First-principles data

## LaO₆SbSn (P312)
TM results
volume: 14.3 Å³ per atom

## Sn4Zn4Se7Te (P3m1)
r2SCAN results
volume: 30.3 Å³ per atom

## Fe2CoNiGe8 (Immm), +0.8% biaxial strain in the (010) plane
PBEsol results
volume: 16.7 Å³ per atom

## CoMoTiW (Imm2)
HSE06 results
volume: 14.9 Å³ per atom

## La2CuN3 (Immm)
r2SCAN results
volume: 15.0 Å³ per atom

## Fe₃Ni₅ (R-3m), at 7.5 GPa
PBEsol results
volume: 10.3 Å³ per atom

## AgCo₄Cu (P4/mmm)
EAM (force field) results
volume: 12.4 Å³ per atom

## CoFeNi₆Pt₆ (Cm)
MACE-MPA-0 (machine-learned potential) results
volume: 13.4 Å³ per atom

## RuTi₃ (P4/mmm)
r2SCAN results
volume: 15.8 Å³ per atom

## Co₄Ge (C2/c), spins ferromagnetic
PBEsol results
volume: 10.9 Å³ per atom

## Si6CSn4Ge (P1), -0.5% biaxial strain in the (010) plane
r2SCAN results
volume: 22.3 Å³ per atom

## Al₄As₃B₂N₂P (P1), at 5 GPa
PET-OMAD-S (machine-learned potential) results
volume: 14.2 Å³ per atom

## Ni₂Pt₅ (I4/mmm), +0.5% uniaxial strain along [110]
PBEsol results
volume: 13.8 Å³ per atom

## MnS₂Zn (P3m1), spins alternating (0001) planes
r2SCAN results
volume: 20.9 Å³ per atom

## hawleyite (CdS)
PBEsol results
volume: 24.8 Å³ per atom
experiment: volume 24.81 Å³/atom (diffraction)

## AlCo₈Fe₄Si₃ (Pm-3m)
PBEsol results
volume: 10.8 Å³ per atom

## C₈H₁₀BrNO (P-1)
r2SCAN+D3(BJ)-ATM results
volume: 9.6 Å³ per atom
experiment: volume 10.09 Å³/atom (295 K, diffraction)

## Ca₂Ga₂O₅ (Ima2), +1% biaxial strain in the (001) plane
PBEsol results
volume: 12.2 Å³ per atom

## CTe2 (Pbcn)
r2SCAN+rVV10 results
volume: 34.1 Å³ per atom

## Ba₃CdO₄ (Amm2)
SevenNet-0 (machine-learned potential) results
volume: 20.8 Å³ per atom

## CuIn₄Ni₅ (P4/mmm)
N12 results
volume: 14.2 Å³ per atom

## Pb6SSe4Te (P3m1)
r2SCAN results
volume: 29.8 Å³ per atom

## FeLa₃Mg (Pm-3m)
PBEsol results
volume: 29.1 Å³ per atom

## P₃S₂Se₄Ti₆ (C2/m)
BEEF-vdW results
volume: 19.6 Å³ per atom